Q: What does HSE06+D3(BJ) give for C10H2F4O2S (P-1)?
A: The calculated minimum vertical band gap is 4.321 eV.

Task: estimate the HSE06 result for MgZn4Se2Te3 (R3m) (+1% uniaxial strain along [11-20]).
Answer: calculated minimum vertical band gap 1.566 eV

Q: What does HSE06 give for ZnIn2SnAs4 (I-42m)?
A: The calculated minimum vertical band gap is 0.545 eV.

Task: estimate the r2SCAN+rVV10 result for MgCu2F12 (P-4m2) (at 2 GPa).
Answer: calculated minimum vertical band gap 0.427 eV

Task: estimate the r2SCAN result for K2SnBrI3 (I4mm).
Answer: calculated minimum vertical band gap 1.097 eV

Task: estimate the HSE06 result for CsS3F (R3m).
Answer: calculated minimum vertical band gap 3.004 eV

As measured, unstrained MoSe2 (P63/mmc) has a smallest direct gap of 1.57 eV (300 K, A exciton transition energy, exciton binding not added).
Q: What does HSE12 give for 3R-molybdenum(IV) selenide (-2% uniaxial strain along [0001])?
A: The calculated minimum vertical band gap is 2.167 eV.

In experiments on unstrained Se (P3221), the smallest direct gap is 1.95 eV (at an unstated temperature). In experiments on unstrained Se (trigonal, P3121), the hole mass is 1.4 m_e (density-of-states).
Task: estimate the HSE12 result for Se (C2221) (-1% uniaxial strain along [010]).
Answer: calculated minimum vertical band gap 2.329 eV and directional harmonic mean hole mass ⟨1/m_h*⟩⁻¹ 0.837 m_e